Simulation summary

[HSE06 hybrid DFT] α-aluminium oxide: calculated electronic band gap = 7.69 eV; vs experiment: band gap 9.0 eV
[PBE0] silicon(IV) selenide (SiSe₂) (space group Ibam, no. 72), in the SiS₂ lattice: calculated electronic band gap = 2.70 eV; vs experiment: unstrained SiSe2 (phase not stated): band gap 2.4 eV
[WC] Li₄NiPdAs₄ (space group C2/m, no. 12): calculated electronic band gap = 0.00 eV
[GW (G0W0 from PBE)] Zn3SSe2 (space group P3m1): calculated electronic band gap = 1.92 eV
[DFT (PBE)] PtPdSi (space group P6̄2m, no. 189), (0001)-plane biaxial strain: -1%: calculated electronic band gap = 0.00 eV
[r2SCAN meta-GGA] SiSn (space group P3m1, no. 156): calculated electronic band gap = 0.61 eV
[DFT (PBE)] Cd₂SSe, 2D form: calculated electronic band gap = 0.32 eV
[HSEsol] YTaO4 (space group Cmmm): calculated electronic band gap = 4.17 eV; vs experiment: YTaO4 (phase not stated): optical gap 5.1 eV (undoped, absorption and luminescence spectra)